First-principles data

smirnite (Bi2O2(TeO3)) by PBE0 → ε(0) 27.9 [lab value: static permittivity 70 (single crystal, along b, 295 K, AC dielectric measurement)]
ZrFe4Al (No. 216) by PBEsol, at 300 K with vibrations → finite-temperature volume V at 300 K (DFT-PBEsol, vibrations included) 12.88 Å³ per atom
Na2MgSnTe4 (No. 5) by r2SCAN+rVV10 → theoretical Kane energy at the minimum direct band gap 1.12 eV
Sc2TeSe2 (No. 71) by derived from AMSET without the carriers' screening of phonons (r2SCAN's bands fitted to HSE06's, with spin-orbit coupling), and from the phonons' Boltzmann equation (r2SCAN) → p-type zT_max at 600 K with κ_lat extrapolated from 300 K 0.096
beta-MgMoO4 (C2/m), (110) surface by DFT (r2SCAN) → surface energy σ 0.32 J/m^2
chalcopyrite ZnSiP2 (I-42d), temperature: 300, mass of: Si, mass: 118.7 by Boltzmann equation in r2SCAN+rVV10, with Si's mass set to 118.7 → wave-like tunneling fraction of the lattice thermal conductivity at 300 K from the Boltzmann transport equation in r2SCAN with the mass of one element altered 0.62 %, four-phonon scattering fraction for heat-carrying modes at 300 K from the Boltzmann transport equation with r2SCAN and an altered atomic mass for one element 9.4 %, mean free path above which phonons carry half of the heat at 300 K (Boltzmann transport equation, r²SCAN, altered mass for one element) 562.3 nm, κ_L along a at 300 K (BTE, r2SCAN, one element's mass modified) 48.93 W/mK, κ_L along b at 300 K (r2SCAN, phonon BTE, modified mass for one element) 48.93 W/mK, c-axis lattice thermal conductivity at 300 K from the Boltzmann transport equation in r2SCAN with the atomic mass of one element altered 53.06 W/mK
layered LiCrO2 (No. 166) by Boltzmann equation in r2SCAN+U → relative contribution of phonon coherences to the lattice thermal conductivity at 300 K (BTE, r2SCAN+U) 1.57 %, r2SCAN+U BTE mode-averaged phonon linewidth normalized by frequency at 300 K 2.36 %
Li2SrAg2 (No. 123) by DFT (r2SCAN) → rms electron velocity at the Fermi level 7.68 10⁵ m/s, a-axis plasma frequency 4.69 eV, b-axis plasma frequency 4.69 eV, c-axis plasma frequency 5.58 eV
HgBeS2 (No. 122) by strained cells' levels (r2SCAN, without spin-orbit coupling) → conduction-band deformation potential 4.4 eV
Ru7B3 (No. 186) by phonons alone in PBEsol, at 300 K → electron MFP at 300 K 1.3 nm
HfOs2 (No. 141) by r2SCAN+rVV10 → atomic volume 15.9 Å³ per atom
Mg2ZrN2 (No. 164) by rev-vdW-DF2 → ρ_calc 4.08 g/cc, decomposition energy (negative if stable) 81 meV/atom, DOS(E_F) 0.25 per eV per atom
Ag2GaAlTe4 (No. 82) by hybrid DFT (HSE06) → theoretical direct band gap 1.61 eV, theoretical band gap including spin-orbit coupling 1.39 eV, ρ_calc 5.54 g/cc, decomposition energy (negative if stable) 1 meV/atom
LuMoC2 (No. 166) by DFT (r2SCAN) → formation energy from the elements -0.34 eV/atom
GeS2 (No. 186), element: Ge by r2SCAN+rVV10, harmonic → r2SCAN frequency of the lowest optical mode at Γ (negative values denote imaginary frequencies) 29 cm⁻¹, highest zone-centre mode frequency from r²SCAN, neglecting LO–TO splitting 414 cm⁻¹, softest cell-doubling zone-boundary phonon in r2SCAN (imaginary frequencies given as negative) 21 cm⁻¹, r2SCAN most negative phonon frequency (0 if no imaginary modes) 0 cm⁻¹, highest lattice vibrational frequency from the r2SCAN meta-GGA 414 cm⁻¹, phonon DOS centroid (r2SCAN) 231 cm⁻¹
MgZn3S4 (I-42m) by hybrid DFT (HSE06) → atomic volume 20.6 Å³ per atom
Mg2VO3 (P-3m1) by r2SCANh → magnetization M 0.00 Bohr magnetons per atom
NiVO4 (No. 12) by Boltzmann equation in r2SCAN (remark: without scattering by electrons or spins) → ratio of largest to smallest principal lattice thermal conductivity at 300 K from the phonon Boltzmann equation at the r²SCAN level 1.85, smallest principal value of the lattice thermal conductivity tensor at 300 K from the Boltzmann transport equation with r²SCAN 5.79 W/mK, direction-averaged lattice contribution to the thermal conductivity at 300 K from Boltzmann transport theory at the r2SCAN level 8.83 W/mK
CaP (P-62m), temperature: 300, mass of: P, mass: 121.8 by Boltzmann equation in r2SCAN, with P's mass set to 121.8 → wave-like tunneling fraction of the lattice thermal conductivity at 300 K from the Boltzmann transport equation in r2SCAN with the mass of one element altered 4.58 %, four-phonon scattering fraction for heat-carrying modes at 300 K from the Boltzmann transport equation with r2SCAN and an altered atomic mass for one element 4.4 %, mean free path above which phonons carry half of the heat at 300 K (Boltzmann transport equation, r²SCAN, altered mass for one element) 67.4 nm, κ_L along a at 300 K (BTE, r2SCAN, one element's mass modified) 5.28 W/mK, κ_L along b at 300 K (r2SCAN, phonon BTE, modified mass for one element) 5.28 W/mK, c-axis lattice thermal conductivity at 300 K from the Boltzmann transport equation in r2SCAN with the atomic mass of one element altered 5.01 W/mK
CuNiMnO4 (No. 95) by r2SCAN+U, with HSE06's ε∞ → highest phonon frequency at Γ with the non-analytical term correction 693 cm⁻¹
CaCoF6 (No. 148), start: HSE06 by G0W0@HSE06 → HSE06+G0W0 band gap 5.02 eV, G0W0/HSE06 lowest spin-allowed direct bandgap 5.19 eV, spin splitting of the conduction band edge (HSE06+G0W0) 1.04 eV, splitting between majority- and minority-spin valence band edges in HSE06-based G0W0 0.61 eV
Li7Cu2N3 (R-3m) by r2SCAN+rVV10 → bulk modulus B_0 73 GPa
IrCu2Ga7(112) surface (No. 128) by DFT (r2SCAN) → surface energy σ 0.88 J/m^2
AgPtPS2 (Cmc21) by hybrid DFT (HSE06) → theoretical direct band gap 1.30 eV, theoretical band gap including spin-orbit coupling 0.94 eV
Ba2NdSbO6 (No. 148) by DFT (r2SCAN) → a-axis lattice thermal conductivity at 300 K (r2SCAN, phonon BTE) 1.38 W/mK, lattice thermal conductivity along the b axis at 300 K (BTE, r2SCAN) 1.38 W/mK, lattice thermal conductivity κ_L in the c direction at 300 K from the phonon BTE with the r2SCAN functional 1.49 W/mK, r2SCAN BTE mean free path Λ_50 at 50% thermal conductivity accumulation at 300 K 1.7 nm, isotopically pure average lattice thermal conductivity at 300 K (r2SCAN, BTE) 1.42 W/mK, 4-phonon to total scattering rate ratio for heat-carrying modes (phonon BTE, r2SCAN, 300 K) 26.9 %
famatinite Cu3SbS4 (I-42m) by r2SCAN+rVV10 → formation energy from the elements -0.31 eV/atom [lab value: formation enthalpy -248 kJ/mol (powder, 298 K, EMF)]
Cu2Mn(AsO4)2 (No. 2) by r2SCAN+U → max. atomic moment 4.20 Bohr magnetons, saturation magnetic polarisation J_s 0.00 T, energy gain of the FM state over the most stable alternative spin configuration -27 meV per magnetic atom
AgCu2SbSe4(110) surface (No. 82) by DFT (r2SCAN) → surface energy σ 0.29 J/m^2
CsSH(101) surface (No. 87) by DFT (r2SCAN) → surface energy σ 0.17 J/m^2
Hg2SnSiAs4 (No. 82) by r2SCAN+rVV10 → bulk modulus B_0 64 GPa
Cr6O11 (No. 2) by Boltzmann equation in r2SCAN+U (remark: without scattering by electrons or spins) → κ_lat anisotropy ratio (max/min) at 300 K from BTE calculations using r2SCAN with a Hubbard U correction 1.45, smallest principal value of the lattice thermal conductivity tensor at 300 K from the Boltzmann transport equation with r²SCAN+U 16.81 W/mK, average κ_lat (r2SCAN+U, 300 K) 20.4 W/mK
Rb2SnO3 (No. 63) by HSEsol → atomic volume 18.6 Å³ per atom